DFT results

| Crystal | Space group | Case | experiment | Method | Mean atomic volume [Å³/atom] |
|---|---|---|---|---|---|
| Ru2ZrGe | P4/mmm | - | - | PET-OMat-S (machine-learned potential) | 15.5 |
| ScGaN2 | R-3m | at 2.5 GPa | - | r2SCAN meta-GGA | 10.3 |
| Tl3TeBr | C2/m | +3% biaxial strain in the (100) plane | - | r2SCAN meta-GGA | 37.5 |
| CaCdPH | R-3m | - | - | SOGGA11 | 20.0 |
| SrPb2SnTe4 | P4/mmm | - | - | GGA-PBEsol | 33.7 |
| BeGaAlTe4 | I-4 | - | - | HSE06 hybrid DFT | 28.8 |
| alpha-cristobalite SiO2 | P41212 | - | volume 14.40 Å³/atom (338 K, diffraction) | non-SCC DFTB (tight binding) | 13.5 |
| K4Br2IClF4 | Amm2 | - | - | GGA-PBEsol | 24.0 |
| chalcopyrite ZnSnSb2 | - | - | - | PET-OMAD-S (machine-learned potential) | 30.9 |
| K2CaHfS4 | P2/m | - | - | HSE06 hybrid DFT | 24.7 |
| CsKPdCl4 | Pmmm | - | - | GGA-PBEsol | 32.3 |
| Hg3Zn2Se2Te3 | R3m | - | - | GGA-PBEsol | 29.5 |
| zinc-blende BP | - | - | volume 11.68 Å³/atom (diffraction) | BLYP | 12.1 |
| K2Na2HgAs2 | R-3m | - | - | mBEEF | 33.4 |
| Rh3Al5 | P4mm | - | - | MS-B86bl | 14.9 |
| ScZrSnC | P-6m2 | - | - | optB88-vdW | 18.2 |
| ZrAuCl6 | P-1 | -1% biaxial strain in the (010) plane | - | vdW-DF3-opt2 | 24.5 |
| ZrPtPdIn | Imm2 | - | - | MACE-MPA-0 (machine-learned potential) | 18.4 |
| BaS2 | Immm | +1.2% biaxial strain in the (010) plane | unstrained BaS2 (C2/c): volume 29.04 Å³/atom (diffraction) | MACE-MPA-0+D3(BJ) (machine-learned potential) | 31.0 |
| wurtzite HgS | P63mc | - | HgS (F-43m): volume 25.05 Å³/atom (diffraction) | Stillinger-Weber (force field) | 25.1 |
| Hf4Nb4NiPd3 | I4mm | - | - | r2SCAN meta-GGA | 17.8 |
| MgZnO2 | P4/nmm | -1.5% uniaxial strain along [100] | - | PET-OMAD-S (machine-learned potential) | 9.5 |
| ZnCd2HgS4 | P-42m | - | - | r2SCAN meta-GGA | 23.9 |
| Mg2CdZnO4 | R-3m | - | - | N12 | 10.1 |